First-principles data

When trigonal WTaNbC3 (#156) is calculated with MACE-MPA-0 (machine-learned potential), the V/N is 11 Å^3/atom. When trigonal CdMn3Te4 (#164) (+1% uniaxial strain along [11-20]) is calculated with PBE (remark: not the ground state), the V/N is 25 Å^3/atom. When tetragonal lead(II) oxide is calculated with optB88-vdW, the V/N is 21 Å^3/atom. In the lab, it shows a volume of 19.64 Å³/atom (2 K, diffraction). When tetragonal LiFeP (#129) (+1.5% uniaxial strain along [110]) is calculated with PBEsol, the V/N is 13 Å^3/atom. We ran PBE+D3(BJ) on trigonal InGa3Se2S2 (#156) (+3% biaxial strain in the (0001) plane) and found that its V/N is 25 Å^3/atom. When trigonal VSnS4 (#156) (-2.25% biaxial strain in the (0001) plane) is calculated with PBE+D3(BJ), the V/N is 19 Å^3/atom. When hexagonal silicon disulfide (SiS2) (#180) is calculated with LDA, the V/N is 25 Å^3/atom. Experiment gives SiS2 (I-42d) a volume of 21.34 Å³/atom (diffraction). When tetragonal CuMnP (#129) is calculated with MACE-MPA-0 (machine-learned potential), the V/N is 12 Å^3/atom.